Simulation summary

[PBE] KZnP [P63/mmc, hexagonal]: volume = 24.7 Å³ per atom [expt.: volume 24.48 Å³/atom (diffraction)]
[rSCAN] Ta3BiN4O4 [Cm, monoclinic]: volume = 14.2 Å³ per atom
[MACE-MPA-0 (machine-learned potential)] PdAg4Cd2In [R-3m, rhombohedral]: volume = 18.9 Å³ per atom
[PBE+D3(BJ)] CuSbCl2I2 [P3m1, trigonal]: volume = 27.8 Å³ per atom
[PBEsol] Al4As3P [P-43m, cubic]: volume = 22.2 Å³ per atom
[PBE] Cu2CoAl [P-3m1], +0.75% uniaxial strain along [0001]: volume = 12.6 Å³ per atom
[PET-MAD-S 1.6 (machine-learned potential)] Ag5CdSn2 [Pmm2, orthorhombic]: volume = 19.4 Å³ per atom
[MACE-MPA-0 (machine-learned potential)] YSc2InN4 [I-4m2]: volume = 12.7 Å³ per atom
[PBEsol] yttrium oxide [R-3c, rhombohedral]: volume = 14.3 Å³ per atom [expt.: Y2O3 (Ia-3): volume 14.81 Å³/atom (diffraction)]
[r²SCAN] HfTa2Si6 [C222]: volume = 14.9 Å³ per atom
[SevenNet-l3i5 (machine-learned potential)] rock salt scandium arsenide: volume = 20.7 Å³ per atom [expt.: volume 20.39 Å³/atom (diffraction)]
[PBEsol] chromium nitride [I4/mmm, tetragonal], biaxially strained by -3% in the (001) plane: volume = 8.0 Å³ per atom [expt.: unstrained CrN (Fm-3m): volume 8.92 Å³/atom (diffraction)]
[PBE] Co2PdPtCu4 [P4mm, tetragonal]: volume = 12.7 Å³ per atom
[r²SCAN] VWN2 [Pmn21, orthorhombic], biaxially strained by +4.5% in the (001) plane: volume = 11.8 Å³ per atom
[PBEsol] BaCdAsF [P4/nmm, tetragonal], [001] axis strained uniaxially by +3%: volume = 22.9 Å³ per atom
[PBEsol] TiMoN2 [Pmm2, orthorhombic]: volume = 9.6 Å³ per atom
[PET-OMat-S (machine-learned potential)] Cs2AgYBr6 [P4/mmm, tetragonal]: volume = 38.9 Å³ per atom
[MACE-MPA-0 (machine-learned potential)] Co2NiCu2 [R3m]: volume = 11.3 Å³ per atom
[PBEsol] SiC3 [Imm2], +2% uniaxial strain along [100]: volume = 8.2 Å³ per atom
[PBE] K2TaSbO6 [Fm-3m], at 9 GPa: volume = 12.4 Å³ per atom
[PBEsol] HfZrTi2Ge4Si4 [C222]: volume = 15.8 Å³ per atom
[AM05] SiGe [Pmma, orthorhombic], biaxially strained by -3% in the (010) plane: volume = 20.6 Å³ per atom
[PBEsol] iron palladium [Pm-3m, cubic], at 4.5 gigapascals (remark: not the ground state): volume = 13.2 Å³ per atom
[PBE] indium monoselenide [I4/mcm, tetragonal]: volume = 29.3 Å³ per atom
[PBEsol] TaNbP2 [Pmm2, orthorhombic], biaxially strained by -1% in the (010) plane: volume = 15.3 Å³ per atom
[PBEsol] AuAg2CuIn [R3m, rhombohedral]: volume = 16.9 Å³ per atom
[PBE] VPt7Si5Ge3 [Pm, monoclinic]: volume = 15.9 Å³ per atom
[LDA] cubic perovskite sodium tantalate, at 8 gigapascals: volume = 11.7 Å³ per atom [expt.: NaTaO3 (Pm-3m) at ambient pressure: volume 12.15 Å³/atom (diffraction)]
[PET-OMat-S (machine-learned potential)] Y2NiSi3 [P-6m2, hexagonal]: volume = 18.5 Å³ per atom
[revPBE] In3AlN4 [Cm, monoclinic]: volume = 14.8 Å³ per atom
[non-SCC DFTB (tight binding)] SiO2 [Ama2], -1% biaxial strain in the (100) plane: volume = 13.9 Å³ per atom [expt.: unstrained SiO2 (P3221): volume 12.56 Å³/atom (diffraction)]
[rev-vdW-DF2] SnGeSe2 [Pmc21, orthorhombic], [100] axis strained uniaxially by +1%: volume = 25.4 Å³ per atom